1. trigonal S2 Se2 Sn1 Zr1 (space group No. 156): TPSS electronic density of states near the Fermi level (within about 0.2 eV) 0.349 states/eV per atom
2. tetragonal BaFe2As2 (space group No. 139), -2.25% biaxial strain in the (110) plane: MACE-MPA-0 (machine-learned potential) average volume per atom 19.2 Å³/atom; vs measured: unstrained BaFe2As2 (I4/mmm): volume 20.43 Å³/atom (293 K, diffraction)
3. AgAlAs2P2 (space group C2), at 1 GPa: HSE06@PBE theoretical Eg^dir 1.886 eV
4. Ga1 N1, 2D slab: HSE06@PBE theoretical Eg^dir 3.739 eV
5. orthorhombic Ir2 O8 Ru1 Ta1 (space group No. 35): PBEsol D_calc 10.09 g cm⁻³, ⟨dNN⟩ 1.974 Å, lattice parameter along the a axis 6.436 Å, b-axis length 6.556 Å, c-axis length 6.196 Å, average distance from the Ta site to its 6 nearest neighbors 1.987 Å
6. monoclinic Al5 Ga1 P6 (space group No. 8), +3% biaxial strain in the (100) plane: GFN1-xTB (tight binding) strain energy Es 11.47 meV/atom, half-trace of the in-plane stress tensor (compression negative) 2.734 GPa
7. cubic Pb1 Te1 (space group No. 221): HSEsol theoretical Eg 0.00 eV; vs measured: Pb1 Te1 (rock salt, Fm-3m): band gap 0.19 eV (4 K, earlier experiment)
8. tetragonal Cd1 O2 Pb1 (space group No. 99): LDA (VWN) (remark: doubtful) hole conductivity effective mass (directional harmonic mean) 0.670 mₑ
9. monoclinic Cd1 I1 Mn1 P1 (space group No. 8), +2% biaxial strain in the (001) plane, other dimensions held: optB86b-vdW electronic density of states near the Fermi level (within about 0.4 eV) 0.407 states/eV per atom, maximum local spin moment 3.335 μB
10. PdRuCo8 (space group P2/m): PBEsol magnetization M 1.35 μ_B/atom
11. tetragonal C1 Ge2 Si1 (space group No. 115), +1.5% uniaxial strain along [100]: PBEsol (remark: without LO-TO splitting) highest phonon wavenumber at q = 0 (without LO–TO splitting) 570 cm^-1
12. tetragonal Mo1 O6 W1 (space group No. 99), -1.6% biaxial strain in the (001) plane: PBE0@PBE theoretical Eg^dir 2.338 eV